Calculated properties

[SevenNet-l3i5 (machine-learned potential)] Lu4NbV3Si4 in I-42m (remark: without LO-TO splitting): top zone-centre optical mode = 344 cm⁻¹
[SevenNet-l3i5+D3(BJ) (machine-learned potential)] SnSTe in I212121 (remark: doubtful: it relaxed to a cell whose proportions differ from the given one's by over 8%; without LO-TO splitting): top zone-centre optical mode = 294 cm⁻¹
[r²SCAN] Ga3AlPAs3 in P3m1 (remark: without LO-TO splitting): top zone-centre optical mode = 383 cm⁻¹
[GGA-PBEsol] galena (PbS), +1% equibiaxial strain in (111) (remark: without LO-TO splitting): top zone-centre optical mode = 73 cm⁻¹; vs experimental value: unstrained PbS (Fm-3m): highest zone-centre phonon 65 cm⁻¹ (at 300 K)
[MACE-MPA-0+D3(BJ) (machine-learned potential)] ScHfTaO6 in P42nm (remark: without LO-TO splitting): top zone-centre optical mode = 812 cm⁻¹
[HSE06] AgNiZn2 in P4/mmm (remark: without LO-TO splitting): top zone-centre optical mode = 211 cm⁻¹
[r²SCAN] monoclinic Ba₂AuIn₃ in Cm, +1.5% equibiaxial strain in (001) (remark: without LO-TO splitting): top zone-centre optical mode = 133 cm⁻¹
[PET-MAD-S 1.6 (machine-learned potential)] monoclinic Pb₅SnTe₆ in C2/m (remark: without LO-TO splitting): top zone-centre optical mode = 107 cm⁻¹
[r²SCAN] monoclinic Ga₂Al₂AsSb₃ in Cm (remark: without LO-TO splitting): top zone-centre optical mode = 336 cm⁻¹
[r²SCAN] φ-AgIn₂ in I4/mcm, 0.5 GPa (remark: without LO-TO splitting): top zone-centre optical mode = 166 cm⁻¹
[r²SCAN] tetragonal HfAsP in P4/nmm (remark: without LO-TO splitting): top zone-centre optical mode = 332 cm⁻¹
[HSE06] trigonal Mo₂Zn in P-3m1 (remark: without LO-TO splitting): top zone-centre optical mode = 238 cm⁻¹
[r²SCAN] tetragonal Cu₂InGaS₄ in I-4 (remark: without LO-TO splitting): top zone-centre optical mode = 396 cm⁻¹
[r²SCAN+D3(BJ)] K3Ga3S3Te2Se in P31m (remark: without LO-TO splitting): top zone-centre optical mode = 315 cm⁻¹
[r²SCAN] Pb3ZnSnTe5 in R3m (remark: without LO-TO splitting): top zone-centre optical mode = 133 cm⁻¹
[MACE-MPA-0 (machine-learned potential)] orthorhombic Ir₂RhAl₃ in Cmmm, -2% equibiaxial strain in (001) (remark: without LO-TO splitting): top zone-centre optical mode = 347 cm⁻¹
[optPBE-vdW] HgZnSSe in R3m (remark: without LO-TO splitting): top zone-centre optical mode = 271 cm⁻¹
[GGA-PBEsol] hexagonal TaTiGe in P-62m (remark: without LO-TO splitting): top zone-centre optical mode = 352 cm⁻¹
[HSE12] tetragonal MnMoAl in P4/nmm (remark: without LO-TO splitting): top zone-centre optical mode = 370 cm⁻¹
[r²SCAN+D3(BJ)] ZrSn3S4Se4 in P3m1 (remark: without LO-TO splitting): top zone-centre optical mode = 336 cm⁻¹
[r²SCAN] NbPtGa in F-43m (remark: without LO-TO splitting): top zone-centre optical mode = 213 cm⁻¹
[GGA-PBEsol] monoclinic ScAg₃As₂O₈ in C2/m, ε_[010] = +3%, uniaxial (remark: without LO-TO splitting): top zone-centre optical mode = 812 cm⁻¹
[HSE06] cubic KYRuH₆ in F-43m (remark: without LO-TO splitting): top zone-centre optical mode = 1825 cm⁻¹
[PET-OMat-S (machine-learned potential)] TiMo5 in Cmmm (remark: without LO-TO splitting): top zone-centre optical mode = 272 cm⁻¹